First-principles data

(100)-oriented Cu3Ti-type SnCu<sub>3</sub> surface, 6.4 Å thick film by PBEsol -> electronic density of states near the Fermi level (within about 0.2 eV) 0.364 states/eV per atom
ordered YSc<sub>0.5</sub>In<sub>0.5</sub>N<sub>2</sub> [No. 119], neutral N vacancy defect (Vac<sub>N</sub>) (next to 2 In, 1 Sc and 3 Y), relative to the pure elements, supercell of 32 atoms by PBE -> formation energy E<sub>f</sub> 1.9 eV
(010)-oriented ordered Ga<sub>0.5</sub>Al<sub>0.5</sub>As<sub>0.5</sub>P<sub>0.5</sub> surface [No. 8], 11.8 Å thick film by r2SCAN+D4 -> surface energy σ 1.0 J/m²
Ag2CuSn [Pmn21], (100) surface, 4.6 Å film by PBEsol -> electronic density of states near the Fermi level (within about 0.2 eV) 0.491 states/eV per atom
W-Ru-Al compound WRuAl [No. 189] by PBEsol -> calculated bandgap energy 0.0 eV
ordered Sn<sub>0.5</sub>Si<sub>0.25</sub>Ge<sub>0.25</sub>O<sub>2</sub> [No. 71] by r2SCAN -> V/N 10 A^3/atom
Lu<sub>2</sub>NbVO<sub>8</sub> (lutetium niobium vanadium oxide) [No. 82], neutral Li interstitial (Li<sub>i</sub>), relative to the pure elements, supercell of 24 atoms by LAK (remark: doubtful: it includes the strain energy of another functional's geometry) -> formation energy E<sub>f</sub> -0.3 eV
2H-tungsten ditelluride, 2D slab, 3 monolayers by PBE -> ionization potential 4.6 eV
Ta<sub>4</sub>N<sub>5</sub> (tantalum nitride) [No. 87], S incorporated on the N sublattice (S<sub>N</sub>) (5-fold site), 1 out of 20 by PBEsol -> electronic density of states near the Fermi level (within about 0.4 eV) 0.214 states/eV per atom
ordered Mg<sub>0.25</sub>Zn<sub>0.75</sub>S<sub>0.75</sub>Se<sub>0.25</sub> [No. 6] by PBEsol -> heat of formation -0.9 eV per atom
YAl<sub>4</sub>N<sub>5</sub> (yttrium aluminum nitride) [No. 12] by PET-OMat-S (machine-learned potential) -> bulk modulus B 149 GPa
MnBi<sub>2</sub>Te<sub>4</sub> (manganese bismuth telluride) [No. 166] by vdW-DF -> max. atomic spin moment m<sub>s</sub> 4.317 μB; vs measured: ordered moment = 4.04 μB (for Mn, 10 K, neutron powder diffraction)